DFT results

DFT (PBE) predicts that Mg2SiO4 (space group Fd-3m) has a CBM effective mass of 0.37 m_e.
optB88-vdW predicts that wurtzite AlP (space group P63mc) has a CBM effective mass of 0.32 m_e.
GLLB-SC predicts that cubic zinc telluride (space group #216) (+3% [111] uniaxial strain, lateral dimensions fixed) has a CBM effective mass of 0.10 m_e. In the lab, unstrained ZnTe (F-43m) shows an electron mass of 0.13 m_e.
DFT (PBEsol) predicts that tetragonal lithium carbodiimide (space group #139) (-1% [001] uniaxial strain) has a CBM effective mass of 0.76 m_e.
DFT (PBE) predicts that sellaite (magnesium difluoride) (+2% [001] uniaxial strain) has a CBM effective mass of 0.53 m_e.
DFT (PBE) predicts that Na4Br3F (space group Pm-3m) has a CBM effective mass of 0.37 m_e.
DFT-LDA gives zinc-blende CdSe (space group F-43m) (-2.4% uniaxial strain along [001]) a CBM effective mass of 0.05 m_e. Experimentally, CdSe (F-43m) has an electron mass of 0.119 m_e (film, doped, 10.5 nm, 4.2 K, cyclotron resonance).
DFT (PBEsol) predicts that cubic barium difluoride has a CBM effective mass of 0.48 m_e.
r2SCAN meta-GGA predicts that TiSiO4 (space group I-4m2) (remark: doubtful: the cell's symmetry or starting geometry may have kept it from a lower structure) has a CBM effective mass of 3.84 m_e.
DFT (PBEsol) gives rocksalt calcium sulphide (+1.5% biaxial strain parallel to (001)) (remark: doubtful) a CBM effective mass of 0.41 m_e.
DFT (PBEsol) predicts that monoclinic Mg4TeSe3 (space group #8) has a CBM effective mass of 0.19 m_e.
LDA (VWN) predicts that cubic Mg3ZnO4 (space group #221) ((001) in-plane biaxial strain of -3%, no out-of-plane cell relaxation) has a CBM effective mass of 0.30 m_e.
DFT-LDA gives rocksalt sodium iodide (at 1 GPa) a CBM effective mass of 0.25 m_e.
DFT-LDA gives cubic Ba3CdF8 (space group #221) a CBM effective mass of 0.51 m_e.
MS2 gives trigonal TiSiC2 (space group #156) (+2.25% [11-20] uniaxial strain) (remark: doubtful: the k-points may have missed a band edge, or a crossing of bands) a CBM effective mass of 0.32 m_e.
DFT (PBEsol) predicts that fluorite calcium difluoride (-2% biaxial strain parallel to (001)) has a CBM effective mass of 0.55 m_e.